Simulation summary

compound & space group & system & observed & functional & remark & result \\
\hline
Cs2WO4 & I-42m & - & - & DFT-PBEsol & - & energy of formation -2.19 eV per atom \\
V3Fe & Pm-3n & -0.75% biaxial strain in the (001) plane & - & TM & - & volume 12.2 Å³ per atom \\
PbCo$_2$Mn & Fm$\bar{3}$m & - & - & revTPSS & - & density of states within about 0.2 eV of the Fermi level 0.432 states/eV per atom; mean Fermi velocity 4.863 10⁵ m/s; spin polarisation near the Fermi level 39.52 %; largest spin moment on one atom 3.299 μB \\
Ni$_2$PdCo & R3m & - & - & DFT-PBEsol & - & lowest optical phonon at the zone centre (negative if imaginary) 81.05 cm⁻¹ \\
AlRbSbH & P3m1 & - & - & DFT-PBEsol & - & static permittivity 10.3 \\
CdY$_2$La & Pmm2 & in the unit cell of LaY$_2$In & - & MS-PBEl & - & calculated band gap 0.00 eV \\
YPtGe3 & I4mm & - & - & PET-OMat-S (machine-learned potential) & without LO-TO splitting & top optical phonon 247 cm⁻¹ \\
Pb$_3$S$_2$Se & C2/c & -2.4% (001) biaxial strain, out-of-plane dimension fixed & - & DFT-PBEsol & - & energy relative to the unstrained cell 12.46 meV/atom; mean in-plane stress, positive in tension -3.196 GPa \\
Mo$_4$NbSi & Amm2 & - & - & BEEF-vdW & - & volume 15.6 Å³ per atom \\
Sn$_3$PO$_4$F$_3$ & R3 & - & size of the birefringence 0.027 (at 546 nm, polarizing microscope with Berek compensator) & DFT-r2SCAN & - & lowest optical phonon at the zone centre (negative if imaginary) 61.21 cm⁻¹; mean electronic relative permittivity 3.372; long-wavelength refractive index (mean over directions) 1.836; birefringence (extraordinary less ordinary index) -0.005 \\
GeSi$_7$C$_2$ & R3m & at 4 GPa & - & MACE-MPA-0 (machine-learned potential) & - & volume 15.8 Å³ per atom \\
Ag$_6$SrF$_8$ & R$\bar{3}$ & +1.5% [1$\bar{1}$00] uniaxial strain & - & DFT-PBEsol & - & lowest optical phonon at the zone centre (negative if imaginary) 37.37 cm⁻¹ \\